Simulation summary

With HSE, we obtain for ZnSiN$_2$ (No. 156) (-0.75% uniaxial strain along [11-20]) a calculated smallest direct gap of 2.070 eV.

Calculations on VRh (Cmmm) with r²SCAN yield a density of 9.546 g/cm³, a mean distance to the nearest neighbour of 2.481 Å, a lattice constant a of 5.730 Å, a lattice constant b of 6.693 Å, a lattice constant c of 2.792 Å and a mean distance from the Rh site to its 13 nearest neighbours of 2.717 Å.

With rMS-RPBEl, we obtain for Cd2HgZnSe4 (P3m1) an electron effective mass of 0.04 electron masses.

With r2SCAN+SOC, we obtain for BaPtGa3 (I4mm) a density of states within about 0.2 eV of the Fermi level of 0.457 states/eV per atom.

With HSEsol, we obtain for Sc$_6$Sn$_2$N (No. 225) a density of states within about 0.2 eV of the Fermi level of 0.752 states/eV per atom.

Experiment gives BP (F-43m) a thermal conductivity of 350 W/(m K) (300 K) and a thermal conductivity of 540 W/(m K). Experiment gives BP (zincblende, F-43m) a thermal conductivity of 4.6 W/(cm K). With PET-MAD-S 1.6 (machine-learned potential), we obtain for wurtzite BP a mean lattice thermal conductivity at 300 K of 424.6 W/(m K), a lattice thermal conductivity across the c axis at 300 K of 438.1 W/(m K), a lattice thermal conductivity along the c axis at 300 K of 397.8 W/(m K) and a mean lattice thermal conductivity at 300 K with a single isotope of each element of 457.0 W/(m K).

Calculations on Ru$_4$RhAl (No. 187) with GGA-PBEsol yield a calculated band gap of 0.00 eV.

With GGA-PBEsol, we obtain for BaNb$_2$O$_6$ (No. 55) an electron effective mass of 0.92 electron masses.